Simulation summary

compound	space group	system	functional	remark	result	measured
Li<sub>2</sub>O<sub>6</sub>TaV	R3	-	PET-OMat-S+D3(BJ) (machine-learned potential)	-	mean atomic volume 10.0 Å³ per atom	-
Al<sub>2</sub>GaInO<sub>6</sub>	R3	strained +1.5% in shear between [1-100] and [0001]	GLLB-SC	doubtful: the differences between the cells may be largely numerical noise or rounding	electron effective mass m* 0.35 m_e	-
HV<sub>2</sub>	C222	-0.8% biaxial strain parallel to (100)	PET-MAD-S 1.6 (machine-learned potential)	-	strain energy per atom 0.980 meV/atom; mean in-plane normal stress in the tension-positive convention -1.952 GPa	-
BaO<sub>6</sub>PbRu<sub>2</sub>	P4/mmm	-	GGA-PBEsol	doubtful: it includes the strain energy of another functional's geometry	ΔE<sub>f</sub> -1.41 eV atom⁻¹	-
Al<sub>4</sub>As<sub>2</sub>PSb	Pm	+2.4% strain along the [001] axis, no transverse cell relaxation	LDA	doubtful	orientationally averaged effective hole mass (harmonic average) 0.369 m_e	-
PdAuSn2	P-3m1	+0.75% uniaxial strain along [0001]	GGA-PBE	-	cell length a 4.229 angstrom; length of lattice vector c 5.721 angstrom; theoretical density 10.13 g cm⁻³; nearest-neighbor distance averaged over all atoms 2.805 angstrom; minimum first-shell coordination distance d<sub>min</sub> of Pd 2.786 angstrom; longest Pd bond length in the first coordination shell 2.861 angstrom	-
CsZn4As3	P4/mmm	-	GGA-PBEsol	-	D(E) averaged from about 0.2 eV below to about 0.2 eV above E<sub>F</sub> 0.066 states/eV per atom	-
cubic perovskite CsF<sub>3</sub>Hg	-	-	HSE	-	calculated minimum direct energy gap 4.853 eV	-
Mo<sub>3</sub>Te<sub>8</sub>W	Pmm2	-	r²SCAN	doubtful	electron effective mass m* 0.53 m_e	-
Se<sub>4</sub>TeZn<sub>5</sub>	I-4m2	-1% biaxial strain parallel to (100)	PBE+D3(BJ)	-	strain energy per atom 1.643 meV/atom; mean in-plane normal stress in the tension-positive convention -1.141 GPa	-
As<sub>6</sub>Eu<sub>4</sub>Rh<sub>7</sub>	Im-3m	-	PBE+U	-	cell length a 8.592 angstrom	-
O<sub>3</sub>PbSn	P4mm	using the PbTiO<sub>3</sub> cell parameters	r²SCAN	-	orientationally averaged effective hole mass (harmonic average) 0.675 m_e	-
zinc-blende InP	-	-	GFN1-xTB (tight binding)	without LO-TO splitting	highest phonon wavenumber at q = 0 (without LO–TO splitting) 333 cm⁻¹	highest zone-centre phonon 308.2 cm⁻¹ (zincblende, 4.2 K, quoted from earlier work)
NaLiSe2	P63/mmc	-	LDA	-	calculated energy gap 0.22 eV	-
geikielite (MgO<sub>3</sub>Ti)	-	-	PBE0	-	calculated energy gap 5.94 eV	band gap 3.7 eV (geikielite)
B2NP	P-6m2	-	r²SCAN+rVV10	-	mean atomic volume 12.4 Å³ per atom	-
wurtzite AlN	-	-	GGA-PBEsol	-	theoretical density 3.253 g cm⁻³; nearest-neighbor distance averaged over all atoms 1.891 angstrom; cell length a 3.114 angstrom; length of lattice vector c 4.984 angstrom; shortest Al nearest-neighbor distance 1.891 angstrom	density 3.25 g/cm³ (wurtzite, 300 K), a = 3.111, c = 4.978 Å
C<sub>2</sub>Nb<sub>2</sub>TaW	P3m1	P3m1 configuration, 40% heteroatomic pairs	GGA-PBE	-	D(E) averaged from about 0.4 eV below to about 0.4 eV above E<sub>F</sub> 0.367 states/eV per atom	-
Hf2Ru2AsP	P-6	-1% biaxial strain in the (0001) plane	LDA	-	D(E) averaged from about 0.4 eV below to about 0.4 eV above E<sub>F</sub> 0.444 states/eV per atom; strain energy per atom 3.618 meV/atom; mean in-plane normal stress in the tension-positive convention -3.858 GPa	-
MgP<sub>2</sub>S<sub>6</sub>Ti	C2	-	PBE+D3(BJ)	not the ground state	D(E<sub>F</sub>) 0.387 states/eV per atom; spin polarisation near the Fermi level 49.59 %; highest spin magnetic moment among all atomic sites 1.054 Bohr magnetons	-
CoGe<sub>2</sub>IrMn<sub>2</sub>	P-6m2	-2% biaxial strain parallel to (0001)	GGA-PBEsol	-	mean atomic volume 12.5 Å³ per atom	-
face-centered cubic Pd	-	-	r²SCAN	-	mean atomic volume 15.0 Å³ per atom	volume 14.71 Å³/atom (diffraction)
delta-NW	P-6m2	-	CHGNet 0.3.0 (machine-learned potential)	-	modulus of rigidity (Hill average) 72.20 GPa; VRH Young's modulus 202.3 GPa; c<sub>11</sub> 408.6 GPa; c<sub>12</sub> 265.1 GPa; c<sub>13</sub> 310.2 GPa; c<sub>33</sub> 521.3 GPa	NW (phase not stated): Young's modulus 390 GPa (single crystal)
CdTeMoO6	-	2D sheet, -1.5% in-plane uniaxial strain perpendicular to the shortest lattice vector	GGA-PBEsol	-	strain energy per atom 0.285 meV/atom; uniaxial stress (tension positive) -0.451 N/m	-
MgCd2Zn3O6	Cm	at 5 GPa	PBEsol+D3(BJ)	-	calculated minimum direct energy gap 0.486 eV	-
HfO<sub>6</sub>SnSr<sub>2</sub>	Fm-3m	under 6 GPa pressure	LDA	-	calculated energy gap 4.46 eV	-
Au<sub>2</sub>KNaO<sub>2</sub>Rb<sub>4</sub>	P4/mmm	-3% biaxial strain parallel to (001)	HSE03	doubtful: the step to a band edge, which was taken from another method's bands, may not hold here	calculated minimum direct energy gap 1.091 eV	-
IPPd<sub>2</sub>Sb<sub>2</sub>	P2<sub>1</sub>	-	PET-OMat-S (machine-learned potential)	-	modulus of rigidity (Hill average) 24.86 GPa; VRH Young's modulus 67.42 GPa; Poisson's ratio (Hill) 0.356; polycrystalline P-wave velocity 3.863 km/s; transverse wave speed c<sub>T</sub> in a polycrystalline solid 1.826 km/s; θ<sub>D</sub> from elastic constants 215.7 K	-
PtNi5Ge2Si4	Pm	+1.5% biaxial strain in the (010) plane	MACE-MPA-0 (machine-learned potential)	-	strain energy per atom 3.485 meV/atom; mean in-plane normal stress in the tension-positive convention 2.836 GPa	-
C<sub>3</sub>Ge<sub>2</sub>PbSi<sub>4</sub>	R3m	under 8 GPa pressure	r²SCAN+rVV10	-	mean atomic volume 14.1 Å³ per atom	-
N<sub>4</sub>Nb<sub>2</sub>TaZr	Pmm2	+2.4% biaxial strain parallel to (001)	PW91	-	D(E) averaged from about 0.2 eV below to about 0.2 eV above E<sub>F</sub> 0.372 states/eV per atom	-
Ge4SSe2Te	Pm	+2.25% biaxial strain in the (001) plane	rVV10	-	longest Te bond length in the first coordination shell 2.841 angstrom; ε<sub>⊥</sub> (normal to the (001) plane) -1.414 %	-